Simulation summary

galena (PbS) (Fm-3m)
functional: HSE06@PBE
theoretical electronic band gap: 0.62 eV
experiment: band gap 0.4 eV (298 K)

CaCoFeP₂ (#119), on the lattice of CaFeCoAs2
functional: r2SCAN
DOS within ~0.2 eV of EF: 0.508 states/eV per atom

MgO₅Zn₄ (#119)
functional: PBEsol
harmonic mean of the directional hole effective masses: 0.624 m_e

Ni₃Pt (#12), spins ferromagnetic
functional: PBE
net spin moment: 0.58 μB per atom
experiment: Ni0.75Pt0.25 (alloy): saturation moment per atom 0.44 μB

BiSn (#194)
functional: r2SCAN
remark: doubtful
mean carrier speed at the Fermi energy: 7.453 10⁵ m/s
relative total energy (Cmce phase taken as zero): -28.87 meV/atom

Ga₆GdNa (#123)
functional: PW91
DOS within ~0.2 eV of EF: 0.514 states/eV per atom
spin polarisation in the vicinity of the Fermi level: -6.46 %
maximum local spin moment: 6.976 μB

CuMnRbS₂ (#119), -3% biaxial strain in the (001) plane
functional: CHGNet 0.3.0 (machine-learned potential)
volume: 21.4 A^3/atom

YAlGa4N6 (Cm)
functional: GW (G₀W₀@PBEsol)
theoretical electronic band gap: 3.07 eV

GePt₃RuSi₃ (#6), at 16 GPa
functional: PBEsol
DOS within ~0.2 eV of EF: 0.215 states/eV per atom

N₈Ta₅V₃ (#42), +2.25% shear strain between [001] and [100]
functional: r2SCAN
theoretical electronic band gap: 0.00 eV

B1 aluminum arsenide
functional: PBEsol
DOS within ~0.2 eV of EF: 0.396 states/eV per atom
mean carrier speed at the Fermi energy: 7.579 10⁵ m/s

Mo3ReS8 (P-6m2)
functional: PBE+D3(BJ)
lattice parameter a: 3.147 Å
c lattice constant: 24.02 Å
density: 5.888 g cm⁻³
mean nearest-neighbor separation: 2.398 Å
distance from molybdenum to the closest atom in its first coordination shell: 2.399 Å
distance from Mo to its farthest first-shell neighbor: 2.401 Å

Zr2Sn2SSe7, sheet, -1.2% uniaxial strain in its plane, at right angles to a shortest lattice vector
functional: PBEsol
lattice parameter a: 7.437 Å
b lattice parameter: 13.14 Å
mean nearest-neighbor separation: 2.634 Å
separation of the outermost nuclei along the surface normal: 3.271 Å
distance from sulfur to the closest atom in its first coordination shell: 2.510 Å
distance from S to its farthest first-shell neighbor: 2.601 Å

Cl₆Cs₂InLi (#123)
functional: PBEsol
lattice parameter a: 5.145 Å
c lattice constant: 10.58 Å
density: 3.558 g cm⁻³
mean nearest-neighbor separation: 2.692 Å
distance from cesium to the closest atom in its first coordination shell: 3.420 Å
distance from Cs to its farthest first-shell neighbor: 3.420 Å

InSb (P63/mmc)
functional: PET-OMat-S (machine-learned potential)
E_f: 0.05 eV/atom
experiment: InSb (zincblende, F-43m): formation enthalpy -30.5 kJ/mol, or -0.158 eV/atom (300 K)

KLi₇Ni₂O₆ (#12)
functional: PBE+U
maximum local spin moment: 1.630 μB

N₅Sc₃Y₂ (#71)
functional: PBEsol
volume: 12.4 A^3/atom

Hf₂N₅Ti₂Zr (#44)
functional: r2SCAN
volume: 10.9 A^3/atom

L10 FeNi (#123), at 6 GPa
functional: PBE
volume: 11.0 A^3/atom
experiment: FeNi (P4/mmm) at ambient pressure: volume 11.49 Å³/atom (diffraction)

σ-AlTa₂ (#136), -0.5% uniaxial strain along [110]
functional: MACE-MPA-0 (machine-learned potential)
volume: 17.1 A^3/atom

Ge₂NiPd (#26)
functional: PBE
volume: 15.1 A^3/atom

InGa3Se4 (P3m1), +1% biaxial strain in the (0001) plane
functional: HSE06+D3(BJ)
theoretical direct gap Eg,dir: 1.140 eV

Al₅GaN₆ (#157)
functional: PBE
theoretical electronic band gap: 3.61 eV

14H-SiC (P3m1), +1.6% uniaxial strain along [11-20]
functional: HSE06@PBE
theoretical electronic band gap: 2.56 eV
experiment: unstrained SiC (phase not stated): band gap 3.0 eV (indirect)